Calculated properties

GGA-PBE predicts that the (112̄0) face of trigonal Ga₂CO [P3m1] (8.3 Å slab) has a surface formation energy of 1.04 J/m2. When SnSSe (alloy, P-3m1) is measured, the band gap is 1.59 eV (nanostructure, diffuse reflectance). GGA-PBEsol predicts that a nanosheet of monoclinic SnSSe [C2/m] (layer count 2) has a calculated bandgap energy of 0.77 eV. HSE06@PBE predicts that the (100) face of orthorhombic InGa₂P₂As [Imm2] (8.1 Å slab) has an E_vac − E_VBM of 5.52 eV. r²SCAN gives the (0001) face of hexagonal niobium digermanide [P6₂22] (4.5 Å slab) a work function of 4.30 eV.